Computed values

Q: What does DFT-PBE give for tetragonal GeNi2O4 [I-42m, tetragonal]?
A: The heat of formation is -0.9 eV/atom.

Q: What does vdW-DF-C09 give for rhombohedral dibismuth triselenide?
A: The heat of formation is -0.4 eV/atom.
In the lab, it shows a formation enthalpy of -33.5 kcal/mol, or -0.291 eV/atom (298 K, high-temperature calorimetry).

Task: estimate the DFT-PBE result for tetragonal CdMnSe2 [I-42d, tetragonal].
Answer: heat of formation -0.5 eV/atom

Task: estimate the SevenNet-l3i5 (machine-learned potential) result for hexagonal gallium mononitride [P63/mmc, hexagonal] (remark: doubtful: it includes the strain energy of another functional's geometry).
Answer: heat of formation -0.1 eV/atom
Experimentally, GaN (P63mc) has a formation enthalpy of -37.7 kcal/mol (standard heat of formation extracted from N2 equilibrium pressure curve, equilibrium N2 pressure).

Task: estimate the DFT-PBE result for cubic SrCaScReO6 [F-43m, cubic] (remark: doubtful: it includes the strain energy of another functional's geometry).
Answer: heat of formation -2.6 eV/atom

Q: What does DFT-PBEsol give for tetragonal MoCoNi [I4mm, tetragonal]?
A: The heat of formation is 0.1 eV/atom.

Q: What does SCAN give for orthorhombic InAl2SbAs2 [Imm2, orthorhombic] (remark: doubtful: it includes the strain energy of another functional's geometry)?
A: The heat of formation is -0.4 eV/atom.

Q: What does DFT-PBEsol give for cubic iron platinum [Pm-3m, cubic] (remark: not the ground state)?
A: The heat of formation is 0.0 eV/atom.
As measured, FePt (P4/mmm) has a formation enthalpy of -45.9 kJ/mol, or -0.238 eV per atom (give or take 0.02).